DFT results

Fe-Mn-Co-Pt compound Fe$_{4}$Mn$_{2}$CoPt (P4/mmm)
functional: PET-OMat-S (machine-learned potential)
elastic constant C$_{44}$: 104.4 GPa
max. Γ phonon freq. (computed cell): 295.9 cm⁻¹
energy of mixing ΔE$_{mix}$ (reference states: Fe$_{4}$Co$_{3}$Pt and Fe$_{4}$Mn$_{3}$Pt, both in space group P4/mmm): 9.634 meV/atom

BiSbSeTe$_{2}$ (R3m)
functional: PBE+D3(BJ)
elastic constant C$_{44}$: 31.34 GPa
ν (Hill average): 0.239

silver indium telluride (AgInTe$_{2}$) (P$\bar{4}$m2)
functional: PBEsol
elastic constant C$_{44}$: 19.57 GPa
ν (Hill average): 0.361
aggregate compressional wave velocity V$_{P}$: 3.234 km/s
transverse sound velocity v$_{t}$ of the polycrystalline aggregate: 1.506 km/s
elastic Debye temperature θ$_{D}$: 157.4 K
experimental value: AgInTe2 (I-42d): longitudinal speed of sound = 3.12 km/s (at room temperature, by ultrasonic pulse-echo, on a polycrystal), Debye temperature = 156 K (calorimetric, low-temperature heat capacity); AgInTe2 (diamond-like, I-42d): transverse speed of sound = 1.516 km/s (ceramic, ultrasonic resonance interference)

cadmium indium gallium selenide (CdInGaSe$_{4}$) (I$\bar{4}$)
functional: PET-OMAD-S (machine-learned potential)
elastic constant C$_{44}$: 24.27 GPa
max. Γ phonon freq. (computed cell): 244.3 cm⁻¹
energy of mixing ΔE$_{mix}$ (reference states: CdIn$_{2}$Se$_{4}$ and CdGa$_{2}$Se$_{4}$, both in space group I$\bar{4}$): -2.424 meV/atom

Fe-Co-Ni compound FeCoNi (I4mm)
functional: MACE-MPA-0 (machine-learned potential)
elastic constant C$_{44}$: 106.4 GPa

CoCuAl3 (P3m1)
functional: MACE-MPA-0 (machine-learned potential)
elastic constant C$_{44}$: 77.42 GPa
ν (Hill average): 0.253
aggregate compressional wave velocity V$_{P}$: 7.108 km/s
transverse sound velocity v$_{t}$ of the polycrystalline aggregate: 4.090 km/s
elastic Debye temperature θ$_{D}$: 559.6 K

Fe-Co-Ni compound Fe$_{2}$CoNi (P4/mmm)
functional: MACE-MPA-0 (machine-learned potential)
elastic constant C$_{44}$: 126.3 GPa

tantalum niobium carbide (TaNbC$_{2}$) (P$\bar{6}$m2)
functional: PET-OMat-S (machine-learned potential)
elastic constant C$_{44}$: 59.74 GPa

Hf-Nb compound HfNb$_{2}$ (P$\bar{3}$m1)
functional: PET-OMAD-S (machine-learned potential)
elastic constant C$_{44}$: 26.41 GPa

hafnium zirconium nitride (HfZr$_{4}$N$_{5}$) (R$\bar{3}$m)
functional: PET-MAD-S 1.6 (machine-learned potential)
elastic constant C$_{44}$: 168.6 GPa
ν (Hill average): 0.241

scandium tantalum oxide (ScTaO$_{4}$) (I4$_{1}$md)
functional: MACE-MPA-0 (machine-learned potential)
elastic constant C$_{44}$: 89.75 GPa
max. Γ phonon freq. (computed cell): 800.8 cm⁻¹
ν (Hill average): 0.303
aggregate compressional wave velocity V$_{P}$: 6.848 km/s
transverse sound velocity v$_{t}$ of the polycrystalline aggregate: 3.643 km/s
elastic Debye temperature θ$_{D}$: 526.2 K

molybdenum chromium nitride (Mo$_{3}$CrN$_{4}$) (P$\bar{6}$m2)
functional: PET-OMat-S (machine-learned potential)
elastic constant C$_{44}$: 187.5 GPa
ν (Hill average): 0.254
aggregate compressional wave velocity V$_{P}$: 8.185 km/s
transverse sound velocity v$_{t}$ of the polycrystalline aggregate: 4.698 km/s
elastic Debye temperature θ$_{D}$: 730.6 K